According to DFT-PBEsol, the Zr-Au compound ZrAu4 (I4/m) has a DOS within ~0.2 eV of E_F of 0.386 states/eV per atom, a Hill shear modulus of 43.89 GPa, a Young's modulus (Voigt–Reuss–Hill average) of 121.3 GPa, an elastic stiffness constant C11 of 206.3 GPa, an elastic stiffness constant C12 of 147.4 GPa and an elastic stiffness constant C13 of 158.0 GPa.
According to GAM, stannite Cu2HgS4Sn (under uniaxial strain of -4.5% in the [100] direction) has an atomic volume of 22.7 Å³/atom.
According to DFT-PBEsol, As2La2O2PdZn (P-4m2) has a formation energy of -1.90 eV atom⁻¹.
At the LAK level, C7Ge8Si (P3m1) shows a DOS within ~0.4 eV of E_F of 0.222 states/eV per atom.
According to DFT (LDA), the Ba-Ir-Ga compound BaIr2Ga5 (Immm) (under +4.5% shear between [001] and [100]) has a DOS within ~0.2 eV of E_F of 0.427 states/eV per atom.
At the DFT-PBEsol level, TiMoCo (Imm2) shows a minimum optical phonon frequency ω_min at the Γ point (imaginary modes negative) of 159.6 1/cm.
At the revPBE0 level, CuGe2O5 (P-1) shows a net magnetic moment μ of 0.12 μB per atom.
According to HSE12s+SOC, GaGeBi2 (Fm-3m) has a calculated energy gap of 0.00 eV.
At the DFT-r2SCAN level, B2 PtTi (P = 16 GPa) shows a unit-cell edge length a of 3.093 Å, a density of 13.63 g/cm^3, a ⟨d_NN⟩ of 2.679 Å and a mean bond length between the Pt site and its 8 nearest neighbours of 2.679 Å. In experiments on PtTi (Pm-3m) at ambient pressure, a = 3.192 Å (diffraction).
According to rev-vdW-DF2, tetradymite-type Sb2SeTe2 (R-3m) ((11-20) biaxial strain, ε = -2%) has an atomic volume of 30.0 Å³/atom. Experiment gives unstrained Sb2SeTe2 (R-3m) a volume of 30.32 Å³/atom (302 K, diffraction).
At the DFT-r2SCAN level, the vanadium molybdenum telluride V2MoTe6 (P-1) (remark: doubtful) shows a net magnetic moment μ of 0.19 μB per atom.
According to PBE0, C2H2N2S (Pnma) (at 4 GPa) has a calculated energy gap of 3.73 eV.
At the DFT-r2SCAN level, the Pb-Ga compound PbGa2 (I4/mmm) shows a compression modulus of 48 GPa.
According to optB88-vdW, the Ta-Rh compound TaRh (Pmma) has a DOS within ~0.4 eV of E_F of 0.831 states/eV per atom.
According to vdW-DF-C09, the Ru-Pt compound RuPt (P4/mmm) (under +1.12% shear between [001] and [100]) has a minimum optical phonon frequency ω_min at the Γ point (imaginary modes negative) of 157.0 1/cm.
According to MACE-MPA-0+D3(BJ) (machine-learned potential), Ba2Pd2S3Se (P-1) has a compression modulus of 45 GPa.